DFT results

* KLuW2O8 in C2/c: LAK longitudinal speed of sound 4.56 km/s, transverse speed of sound 2.25 km/s, Debye temperature 312 K [measured: Debye temperature 303 K (calorimetric, T^3 term of the low-temperature heat capacity)]
* β-FeSe in P4/nmm: PBE longitudinal speed of sound 2.30 km/s, transverse speed of sound 1.44 km/s, Debye temperature 78.2 K [measured: Debye temperature 223 K (in the orthorhombic phase below about 90 K, from the low-temperature heat capacity, on a single crystal)]
* marcasite-type FeSe₂ in Pnnm: vdW-DF-cx longitudinal speed of sound 6.02 km/s, transverse speed of sound 3.68 km/s, Debye temperature 476 K [measured: Debye temperature 366 K (calorimetric)]
* W: vdW-DF3-opt2 longitudinal speed of sound 5.21 km/s, transverse speed of sound 2.83 km/s, Debye temperature 374 K [measured: longitudinal speed of sound 5221 m/s (293 K), transverse speed of sound 2887 m/s (293 K), Debye temperature 400 K (bcc)]
* rock-salt NiO: vdW-DF3-opt2 longitudinal speed of sound 6.72 km/s, transverse speed of sound 3.36 km/s, Debye temperature 533 K [measured: longitudinal speed of sound 6.58 km/s (298 K), transverse speed of sound 3.68 km/s (293 K), Debye temperature 595 K (single crystal, calorimetric, low-temperature specific heat)]
* LaTe₃ in Cmcm: vdW-DF-cx longitudinal speed of sound 3.33 km/s, transverse speed of sound 1.89 km/s, Debye temperature 190 K [measured: Debye temperature 180 K (from the low-temperature heat capacity, on a single crystal)]
* hexagonal Pd₂Si: optB86b-vdW longitudinal speed of sound 5.24 km/s, transverse speed of sound 2.36 km/s, Debye temperature 319 K [measured: Debye temperature 337 K (calorimetric, low-temperature specific heat)]
* LuCo₃B₂ in P6/mmm: revPBE+D3 longitudinal speed of sound 6.52 km/s, transverse speed of sound 3.81 km/s, Debye temperature 577 K [measured: Debye temperature 476 K (calorimetric, specific heat)]